At the LDA level, the intermetallic Sc<sub>3</sub>NiZn<sub>2</sub>(0 1 0) surface in Cmmm (d<sub>slab</sub> = 13.7 Å) (remark: doubtful) shows a density of states within about 0.2 eV of the Fermi level of 0.819 states/eV per atom. According to r²SCAN, a neutral Mo vacancy in V2MoB6 in P6/mmm (54-atom cell, from the pure elements) has a formation energy of 0.33 eV. According to r²SCAN, the (0 1 0) facet of iridium antimonide IrSb<sub>2</sub> in P2<sub>1</sub>/c (d<sub>slab</sub> = 13.1 Å) (remark: doubtful: the gap is so narrow that the bands may be crossed or inverted) has a theoretical band gap of 0.08 eV. As measured, bulk IrSb2 (P21/c) has a band gap of 0.98 eV (polycrystal, from high-temperature transport measurements). At the TM level, a (100) film of strontium iridium nickel antimonide SrIrNiSb<sub>2</sub> (approximately 11 Å thick, indexed in the unit cell of the ordered structure) shows a density of states within about 0.2 eV of the Fermi level of 0.651 states/eV per atom.